DFT results

When hexagonal Ca3SeC3 in P-6m2 (-0.75% uniaxial strain along [0001]) is calculated with SevenNet-l3i5 (machine-learned potential) (remark: without LO-TO splitting), the highest optical phonon frequency at Γ is 1754 1/cm. We ran DFT (r2SCAN) on tetragonal Ir5Pt3 in P4/mmm and found that its cell volume per atom is 14.6 Å³ per atom. When rhombohedral MgHgS2 in R-3m (+0.5% biaxial strain in the (0001) plane) is calculated with DD-RSH-CAM, the theoretical bandgap is 3.03 eV. We ran DFT (PBEsol) on cubic Ge2SiN4 in Fd-3m (+2% biaxial strain in the (111) plane) and found that its lowest ω_opt(Γ) (< 0 if imaginary) is 135.5 1/cm, its directionally averaged lattice thermal conductivity κL at room temperature is 34.67 W/mK, its κL (⊥ c, 300 K) is 33.62 W/mK, its c-axis component of the lattice thermal conductivity tensor at room temperature is 36.77 W/mK and its mean phonon thermal conductivity κph at room temperature, excluding phonon-isotope scattering is 36.38 W/mK. We ran DFT (PBEsol) on ikunolite (Bi4S3) in R-3m and found that its cell volume per atom is 27.4 Å³ per atom. When it is measured, the volume is 27.83 Å³/atom (diffraction). We ran DFT (PBEsol) on tetragonal Ti2HfGa5 in I4mm and found that its crystal density is 8.058 g cm⁻³, its mean nearest-neighbor separation is 2.674 angstrom, its lattice parameter along the a axis is 6.068 angstrom, its unit-cell parameter c is 6.971 angstrom and its mean distance d_avg of the 14 nearest atoms from the Ti site is 2.961 angstrom. When monoclinic Sr3MgCo2O6 in C2 is calculated with DFT (r2SCAN) (remark: not the ground state; doubtful), the mh* (harmonic average over directions) is 6.195 m₀. When orthorhombic AgMgCuS2 in Pccm (at 1.5 GPa) is calculated with PET-OMAD-S (machine-learned potential) (remark: without LO-TO splitting), the highest optical phonon frequency at Γ is 389 1/cm. When orthorhombic CaCuAg in Imma is calculated with DFT (PBEsol) (remark: without LO-TO splitting), the highest optical phonon frequency at Γ is 209 1/cm. We ran DFT (PBEsol) on hexagonal Lu2TeSeH2 in P-6m2 (2 + 2 superlattice) and found that its cell volume per atom is 16.2 Å³ per atom. When AlGa3P2Sb2 in C2 (-2% biaxial strain in the (100) plane) is calculated with PET-OMAD-S (machine-learned potential), the E(ε) − E(0) is 5.802 meV per atom and the mean biaxial stress (tension positive) is -1.978 GPa. We ran hybrid DFT (HSE06) on monoclinic SrCa4CdTe6 in C2/m and found that its lowest ω_opt(Γ) (< 0 if imaginary) is 34.11 1/cm. When cubic Cs6OTe2 in Fm-3m is calculated with N12 (remark: without LO-TO splitting), the highest optical phonon frequency at Γ is 242 1/cm. We ran DFT (LDA) on cinnabar-type CdTe in P3121 (+0.5% uniaxial strain along [1-100]) (remark: without LO-TO splitting) and found that its highest optical phonon frequency at Γ is 190 1/cm. In experiments on unstrained CdTe (F-43m), the highest zone-centre phonon is 141 cm⁻¹ (Raman scattering). When monoclinic LuNbO4 (lutetium orthoniobate) in P2/c is calculated with DFT (r2SCAN), the cell volume per atom is 11.8 Å³ per atom. We ran rVV10 on monoclinic Cd3Zn3Te5Se in Cm and found that its ΔHf is -0.32 eV atom⁻¹. We ran DFT (r2SCAN) on monoclinic Ga2AlB2N5 in Cm (remark: without LO-TO splitting) and found that its highest optical phonon frequency at Γ is 1032 1/cm. When 2H-tungsten(IV) sulfide (+2% uniaxial strain along [1-100]) is calculated with r2SCAN+D3(BJ), the cell volume per atom is 18.2 Å³ per atom. As measured, unstrained WS2 (P63/mmc) has a volume of 17.68 Å³/atom (diffraction). When B4AsP3 in Cm is calculated with optB86b-vdW, the ΔHf is -0.31 eV atom⁻¹. We ran hybrid DFT (HSE06) on monoclinic MgSn2 in C2/m and found that its theoretical bandgap is 0.00 eV. When KI2 in C2/m is calculated with hybrid DFT (HSE06), the largest normal-mode wavenumber at the simulation cell's Brillouin-zone center is 148.8 1/cm. When rhombohedral InGaPSb in R3m (+1.2% uniaxial strain along [0001]) is calculated with DFT (PBEsol), the density of electronic states g(E) within roughly 0.2 eV on either side of the Fermi level is 0.088 states/eV per atom, the E(ε) − E(0) is 1.176 meV per atom and the uniaxial stress (tension positive) is 1.136 GPa. We ran MVS on rhombohedral ScInN2 in R-3m and found that its mh* (harmonic average over directions) is 0.428 m₀. When MgGeAs2 in I-42d is calculated with hybrid DFT (HSE06), the theoretical bandgap is 1.52 eV.